First-principles data

A sheet of MgPb3O4 (space group I4mm) (2 layers) was studied in rev-vdW-DF2 (remark: doubtful), where its conduction band minimum below the vacuum level equals 2.23 eV. Within PBE, AlGaInN₃ (space group P3m1) is found to have an elastic tensor component C33 of 343.1 GPa, an elastic tensor component C44 of 66.97 GPa, a Poisson's ratio (Voigt–Reuss–Hill average) of 0.278, an empirically predicted hardness H_V of 12.27 GPa, a longitudinal wave velocity of the polycrystalline aggregate of 6.930 km s⁻¹ and an aggregate shear-wave velocity V_S of 3.845 km s⁻¹. A W-for-Zr substitution (site 1 of 2) in MoZr₄C₅ (space group R3̄m) (1 out of 12) was studied in PBE, where its DOS near E_F (about ±0.4 eV) equals 0.283 states/eV per atom. HInO₂ (space group Pmn2₁) was studied in SevenNet-l3i5 (machine-learned potential), where its volume per atom equals 10.4 Å³/atom. In the lab, HInO2 (Pmn21) shows a volume of 9.80 Å³/atom (diffraction). Within LDA, Sn₃HfSe₃S₅ (space group Cm) (remark: doubtful: the gap is so narrow that the bands may be inverted) is found to have a hole effective mass m_h* harmonically averaged over directions of 0.404 m0. The (0001) surface of epsilon-indium sulfide (8.8-Å-thick slab) was studied in PBE+D3(BJ), where its ionization energy equals 6.95 eV. The (010) surface of Ge2BiSbTe5 (space group Cm) (12.1 Å film) was studied in PBE (remark: doubtful: it includes the strain energy of another functional's geometry), where its surface energy equals 0.16 J m-2. Within PBE, a C-for-N substitution in zirconium(IV) nitride (Zr₃N₄) (space group I4₁/amd) (1 out of 16) is found to have a calculated energy gap between occupied and unoccupied states of 0.000 eV and a calculated largest spacing between adjacent energy levels near the Fermi level of 0.223 eV. Experimentally, undoped Zr3N4 (cubic (c-Zr3N4), I-43d) has a band gap of 1.6 eV. The (110) surface of germanium diselenide (GeSe₂) (space group I4̄2d) (15.0-Å-thick slab) was studied in PBE, where its ionization energy equals 6.13 eV. The (112̄0) surface of AlIn₄P₂As₃ (space group R3m) (6.4-Å-thick slab) was studied in PBE, where its calculated lowest direct band-gap energy E_dir equals 0.770 eV. matlockite-type SrFI was studied in HSE06, where its calculated lowest direct band-gap energy E_dir equals 5.468 eV. SnZnCdGeO₆ (space group R3) was studied in PBE, where its hole effective mass m_h* harmonically averaged over directions equals 3.034 m0, its modulus of rigidity (Hill average) equals 35.58 GPa, its VRH Young's modulus equals 80.20 GPa, its elastic tensor component C11 equals 210.4 GPa, its elastic tensor component C12 equals 68.90 GPa and its elastic tensor component C13 equals -20.65 GPa. HgMg₅STe₂Se₃ (space group Cm) was studied in PBE, where its calculated E_g equals 1.48 eV. The (010) surface of KCO₂ (space group Pbam) (5.5-Å-thick slab) was studied in MACE-MPA-0 (machine-learned potential), where its surface energy equals 1.25 J m-2. The (001) surface of low cristobalite (silica) (8.8-Å-thick slab) was studied in HSE06, where its calculated lowest direct band-gap energy E_dir equals 5.340 eV. In experiments on bulk SiO2 (P42/mnm), the optical gap is 8.75 eV (single crystal, 290 K, optical absorption threshold). A two-dimensional crystal of germanium selenide (GeSe) was studied in PBE, where its conduction-band effective mass equals 0.20 m0. The (001) surface of cobalt monoboride (CoB) (space group Pnma) (5.9-Å-thick slab) was studied in PBE, where its work function φ equals 5.08 eV. The (110) surface of zinc-blende gallium antimonide (17.3-Å-thick slab) was studied in PBEsol, where its ionization energy equals 4.46 eV. When the (110) surface of GaSb (F-43m) is measured, the ionisation energy is 4.91 eV ((110) face). A neutral N interstitial in Hf₂ZrN₄ (space group Pm) (simulation box of 28 atoms) was studied in vdW-DF, where its net spin magnetisation per cell equals 1 Bohr magnetons and its largest local spin magnetic moment μ_spin equals 0.422 Bohr magnetons. Within PET-OMat-S (machine-learned potential), neutral vanadium on the Si site in vanadium disilicide (VSi₂) (space group P3₁12) (27-site supercell, μ_Si at the Si-rich limit) is found to have an E_form of 2.48 eV. Within MEAM (force field), alpha-chromium is found to have a volume per atom of 12.0 Å³/atom. Measurements on it find a volume of 11.99 Å³/atom (diffraction). Within HSE06@PBE, the (110) surface of zinc-blende SiGe (film thickness: 9.8 Å, termination: H) is found to have a calculated E_g of 1.67 eV. Experiment gives Si0.5Ge0.5 (alloy, amorphous) an optical gap of 1.43 eV (film, hydrogenated a-Si,Ge:H, about 50 at.% Ge, magnetron sputtered, Tauc plot). Within vdW-DF-cx, Mo₂TiSiC₄ (space group P3m1) is found to have a DOS near E_F (about ±0.4 eV) of 0.497 states/eV per atom. Within PBEsol, the (101̄1) surface of GST124 (GeSb₂Te₄) (space group R3̄m) (7.3-Å-thick slab) is found to have a surface energy of 0.35 J m-2.